First-principles data

LiLuWO<sub>5</sub> (P2<sub>1</sub>/c, No. 14) was studied in HSE, where its V/N equals 12.3 Å³/atom.
Fe3Co3Si2 (P42/mcm) was studied in r²SCAN+rVV10, where its V/N equals 10.8 Å³/atom.
Within GGA-PBE, ErScSb (P4/nmm) is found to have a V/N of 25.3 Å³/atom.
CaTaF<sub>7</sub> (Imma, No. 74) was studied in r²SCAN, where its V/N equals 19.1 Å³/atom.
B2 ErMg was studied in GGA-PBE, where its V/N equals 26.7 Å³/atom. Experimentally, ErMg (Pm-3m) has a volume of 26.54 Å³/atom (diffraction).
Within r²SCAN, EuOs<sub>3</sub>Si<sub>3</sub> (I4/mmm, No. 139) is found to have a V/N of 15.9 Å³/atom.
Within GGA-PBE, Sc<sub>2</sub>Pt (I4/mcm, No. 140) is found to have a V/N of 21.1 Å³/atom. In experiments on Sc2Pt (Pnma), the volume is 20.24 Å³/atom (diffraction).
Na3YbF6 (P21/c) was studied in r²SCAN, where its V/N equals 13.7 Å³/atom.
Mg3CrN4 (Pnma) was studied in r²SCAN, where its V/N equals 12.1 Å³/atom.
BeV<sub>2</sub>O<sub>6</sub> (Ama2, No. 40) was studied in r²SCAN+U, where its V/N equals 14.6 Å³/atom.
Within r²SCAN, Lu2ScHf6 (C2/m) is found to have a V/N of 23.6 Å³/atom.
Rb<sub>3</sub>(OH)<sub>3</sub>·2H<sub>2</sub>O (Pm, No. 6) was studied in r²SCAN, where its V/N equals 12.7 Å³/atom.